Q: What does LAK give for NaZnAs (P4/nmm, tetragonal)?
A: The mean atomic volume is 20.6 Å³/atom.

Task: estimate the PBE+rVV10L result for fluorite-type CoSi$_2$ (Fm$\bar{3}$m, cubic) (-0.75% strain applied along the [001] axis).
Answer: mean atomic volume 12.7 Å³/atom
Measurements on unstrained CoSi2 (Fm-3m) find a volume of 12.87 Å³/atom (diffraction).

Q: What does MS2 give for YP (Fm$\bar{3}$m, cubic)?
A: The mean atomic volume is 22.8 Å³/atom.
When it is measured, the volume is 22.69 Å³/atom (diffraction).

Task: estimate the GGA-PBEsol result for BeSO4 (I-4) (+2% biaxial strain in the (001) plane).
Answer: mean atomic volume 12.2 Å³/atom
Measurements on unstrained BeSO4 (I-4) find a volume of 11.59 Å³/atom (diffraction).

Task: estimate the PET-OMat-S (machine-learned potential) result for Rb$_2$PtC$_2$ (P$\bar{3}$m1, trigonal) (+3% (0001) biaxial strain).
Answer: mean atomic volume 28.8 Å³/atom
Measurements on unstrained Rb2PtC2 (P-3m1) find a volume of 26.08 Å³/atom (diffraction).

Q: What does r2SCAN meta-GGA give for rock-salt YS (Fm$\bar{3}$m, cubic)?
A: The mean atomic volume is 21.1 Å³/atom.
When it is measured, the volume is 20.65 Å³/atom (diffraction).

Task: estimate the PET-OMAD-S (machine-learned potential) result for PtCu (Pmmn, orthorhombic).
Answer: mean atomic volume 13.4 Å³/atom

Task: estimate the GGA-PBE result for ZnO (F-43m) (+1.5% biaxial strain in the (001) plane).
Answer: mean atomic volume 12.4 Å³/atom
Experimentally, unstrained ZnO (P63mc) has a volume of 11.90 Å³/atom (298 K, diffraction).